Simulation summary

| crystal | space group | case | theory | remark | result | experiment |
|---|---|---|---|---|---|---|
| NaCaYF6 | P3 | - | HSE06 hybrid DFT | - | lowest Γ-point phonon frequency excluding acoustic modes (imaginary reported as negative) 81.82 cm-1 | - |
| AgAuSn2 | P4/mmm | - | WC | - | lowest Γ-point phonon frequency excluding acoustic modes (imaginary reported as negative) 47.76 cm-1 | - |
| LaInCu2O4 | P-3m1 | - | evGW0@PBEsol | - | theoretical minimum direct energy gap 1.956 eV | - |
| LuVO4 (lutetium orthovanadate) | Cmcm | - | HSE06 hybrid DFT | - | theoretical electronic band gap 4.86 eV | LuVO4 (I41/amd): band gap = 3.76 eV (optical absorption) |
| MgHg3Te4 | I-42m | - | DFT (PBEsol) | without LO-TO splitting | highest phonon wavenumber at q = 0 (without LO–TO splitting) 243 cm-1 | - |
| Hf2Ti2CN3 | P4mm | - | vdW-DF3-opt2 | - | near-Fermi-level density of states (DOS, window half-width ≈ 0.2 eV) 0.327 states/eV per atom | - |
| Cs3RbPd2Te4 | C2 | at 2 GPa | r2SCAN meta-GGA | doubtful | ε(0) 9.0 | - |
| SrCa2F6 | P-31m | +0.8% biaxial strain in the (0001) plane | r2SCAN meta-GGA | - | energy relative to the unstrained structure 0.445 meV per atom; average in-plane stress (tensile positive) 0.536 GPa | - |
| CdZn4Se3Te2 | Imm2 | - | PET-OMat-S (machine-learned potential) | without LO-TO splitting | highest phonon wavenumber at q = 0 (without LO–TO splitting) 211 cm-1 | - |
| MgAg2Zn | Fm-3m | - | PET-OMAD-S (machine-learned potential) | - | bulk modulus B_0 86 GPa | - |
| Mg2YPd3 | P4/mmm | - | DFT (PBEsol) | without LO-TO splitting | highest phonon wavenumber at q = 0 (without LO–TO splitting) 304 cm-1 | - |
| Ti3Pt2Si | P4/mmm | - | HSE06 hybrid DFT | - | ΔE_f -0.86 eV/atom | - |